First-principles data

compound; symmetry; case; experimental value; functional; remark; result
cadmium iodide; -; free-standing 2D crystal; -; HSE06@PBE; -; ionization energy 6.94 eV
FeCo3PdNi3; P-4m2; -1.2% uniaxial strain along [001]; -; EAM (force field); -; volume per atom 11.6 Å3/atom
Mg2YPO2; I4/mmm; -; -; DFT-PBEsol; -; N(E) within ~0.2 eV of EF 0.019 states/eV per atom
ordered Ge0.3Si0.7; Imm2; +1.6% (001) biaxial strain, out-of-plane dimension fixed; -; GFN1-xTB (tight binding); doubtful: the gap is so narrow that the bands may be inverted; electron effective mass 0.25 m_0
TiSiC2; P3m1; ordered, space group P3m1, 25% unlike pairs; -; DFT-PBE; doubtful: it includes the strain energy of another functional's geometry; E_form -0.17 eV per atom
intermetallic AuCoSn2; Pmma; -; -; PET-OMat-S (machine-learned potential); -; lowest Γ-point phonon frequency excluding acoustic modes (imaginary reported as negative) 24.20 cm⁻¹
zirconium tungsten carbide (ZrWC2); Pmm2; uniaxial strain ∥ [001]: -1%; -; DFT-PBE; -; volume per atom 11.9 Å3/atom
ordered Mg0.25Zn0.75O; Cm; -; Mg0.25Zn0.75O (alloy, wurtzite, P63mc): band gap = 3.8 eV (film, 300 K, optical absorption); HSE06+D3(BJ); -; calculated lowest direct bandgap 2.941 eV
intermetallic Fe2PtNi; P3m1; fixed Ru2PtNi cell; -; DFT-PBEsol; -; magnetic moment 1.61 μB per atom
intermetallic AuCuSn2; P-3m1; (0001) biaxial strain, ε = +2%; -; DFT-PBEsol; -; "unit-cell edge length a 4.315 angstrom; unit-cell parameter c 15.59 angstrom; ρ 9.865 g/cm³; mean nearest-neighbor separation 2.665 angstrom; minimum first-shell coordination distance d_min of Au 2.579 angstrom; distance from Au to its farthest first-shell neighbor 2.861 angstrom"
magnesium silicon nitride; P-6m2; -; -; r2SCAN+rVV10; -; "N(EF) 0.610 states/eV per atom; Fermi velocity averaged over the Fermi surface 1.667 10⁵ m/s"
Ga2AlP3; I-4m2; on the lattice of Ga2AlAs3; -; PET-MAD-S 1.6+D3(BJ) (machine-learned potential); -; bulk modulus B0 51 GPa
hafnium zirconium niobium nitride (HfZr2Nb2N5); Immm; (001) biaxial strain, ε = +2%; -; DFT-PBEsol; -; "N(E) within ~0.2 eV of EF 0.411 states/eV per atom; ΔE vs. the undeformed cell 12.89 meV atom⁻¹; mean in-plane stress (negative in compression) 9.467 GPa"
AlBN2; Amm2; -; -; rVV10; -; E_form -0.88 eV per atom
ordered W0.5Mo0.5SeTe; Pm; uniaxial strain ∥ [100]: -2%; -; rev-vdW-DF2; -; "unit-cell edge length a 5.957 angstrom; lattice parameter b 3.414 angstrom; unit-cell parameter c 13.71 angstrom; ρ 8.252 g/cm³; mean nearest-neighbor separation 2.639 angstrom; minimum first-shell coordination distance d_min of Se 2.538 angstrom"
intermetallic IrCo2CuAl2; P-4m2; -; -; DFT-PBEsol; -; "unit-cell edge length a 4.140 angstrom; unit-cell parameter c 10.53 angstrom; ρ 7.870 g/cm³; mean nearest-neighbor separation 2.398 angstrom"
Bi2CoNiO6; P4mm; +1% uniaxial strain along [001]; -; rev-vdW-DF2; -; volume per atom 11.7 Å3/atom
InGaAl2N4; Pm; +2% biaxial strain in the (001) plane; -; GLLB-SC; -; harmonic average of the effective mass of holes over crystal directions 0.709 m_0
platinum(II) sulfide; P42/mmc; -; volume = 18.36 Å³/atom (diffraction); GFN1-xTB (tight binding); doubtful: it relaxed to a cell whose proportions differ from the given one's by over 8%; volume per atom 18.6 Å3/atom
SnCd2Se2Te; P-3m1; -; -; SevenNet-l3i5 (machine-learned potential); -; "GH 19.68 GPa; Young's modulus E in the Hill approximation 52.51 GPa; elastic constant C11 77.00 GPa; elastic constant C12 39.84 GPa; elastic constant C13 41.68 GPa; elastic constant C33 74.02 GPa"
intermetallic Mn2PtPd; Pmmm; uniaxial strain ∥ [100]: +2.4%; -; DFT-PBEsol; -; volume per atom 14.1 Å3/atom
intermetallic PdFe; Pm-3m; -; -; DFT-PBEsol; not the ground state; volume per atom 13.6 Å3/atom
ordered Ta0.5Nb0.5As0.25P0.75; Pmm2; -; -; PET-OMat-S (machine-learned potential); -; volume per atom 16.5 Å3/atom
hafnium zirconium carbide (Hf5Zr2C7); C2/m; (100) biaxial strain, ε = -1%; -; DFT-PBEsol; -; "unit-cell edge length a 10.91 angstrom; lattice parameter b 3.237 angstrom; unit-cell parameter c 9.711 angstrom; ρ 11.29 g/cm³; mean nearest-neighbor separation 2.288 angstrom; minimum first-shell coordination distance d_min of Zr 2.303 angstrom"
ordered Hf0.5Zr0.5Sn2S6; -; free-standing 2D crystal, uniaxially strained by +4% along a shortest lattice vector; -; PBE0@PBE; -; CBM depth below vacuum 4.98 eV
HfMo2N3; C2/m; -1.6% uniaxial strain along [010]; -; PET-OMat-S (machine-learned potential); -; volume per atom 10.6 Å3/atom
yttrium indium nitride (YIn4N5); I4/m; (001) biaxial strain, ε = +0.75%; -; DFT-PBEsol; -; "harmonic average of the effective mass of holes over crystal directions 0.547 m_0; ΔE vs. the undeformed cell 1.311 meV atom⁻¹; mean in-plane stress (negative in compression) 2.285 GPa"
ZnSiN2; P3m1; -0.75% biaxial strain in the (0001) plane; -; PET-OMat-S (machine-learned potential); -; lowest Γ-point phonon frequency excluding acoustic modes (imaginary reported as negative) 160.6 cm⁻¹
SnSi2O6; C222; fixed GeSi2O6 cell; -; PET-MAD-S 1.6+D3(BJ) (machine-learned potential); without LO-TO splitting; highest optical phonon frequency at Γ 1299 cm⁻¹
Si4Ge3; C2/m; -; -; DFT-PBE; -; "ρ 3.943 g/cm³; mean nearest-neighbor separation 2.513 angstrom; unit-cell edge length a 13.48 angstrom; lattice parameter b 3.612 angstrom; unit-cell parameter c 6.234 angstrom; cell angle beta (conventional cell) 113.6 degrees"
yttrium lead tin oxide (Y2PbSnO6); R-3; -; -; DFT-PBEsol; doubtful; electron effective mass 0.84 m_0
willemite-II silicon nitride; -; at 12 GPa; -; GFN1-xTB (tight binding); -; lowest Γ-point phonon frequency excluding acoustic modes (imaginary reported as negative) 228.5 cm⁻¹